1. cubic Laves phase SrPd₂: r2SCAN+rVV10 volume per atom 20.0 Å^3/atom; vs observed: volume = 19.97 Å³/atom (diffraction)